How well do first-principles methods describe L12 Fe3Pd?

### Lattice constant a
| source | value | notes |
|---|---|---|
| expt. | 3.818 Å | diffraction |
| DFT (PBE) | 3.729 Å | calculated |
| DFT (PBEsol) | 3.669 Å | calculated |

### Volume
| source | value | notes |
|---|---|---|
| expt. | 13.91 Å³/atom | diffraction |
| r²SCAN+rVV10 | 12.88 Å³/atom | calculated |
| DFT (LDA) | 11.85 Å³/atom | calculated |
| MACE-MPA-0 (machine-learned potential) | 12.99 Å³/atom | calculated |
| vdW-DF-cx | 12.4 Å³/atom | calculated |
| PET-OMat-S (machine-learned potential) | 12.93 Å³/atom | calculated |
| DFT (PBEsol) | 12.35 Å³/atom | calculated |
| DFT (PBE) | 12.97 Å³/atom | calculated |
| SevenNet-l3i5 (machine-learned potential) | 13.03 Å³/atom | calculated |
| EAM (force field) | 12.68 Å³/atom | calculated |
| revPBE | 13.25 Å³/atom | calculated |
| SevenNet-0 (machine-learned potential) | 13 Å³/atom | calculated |
| BLYP | 13.64 Å³/atom | calculated |
| DFT (r2SCAN) | 13.03 Å³/atom | calculated |
| MEAM (force field) | 12.75 Å³/atom | calculated |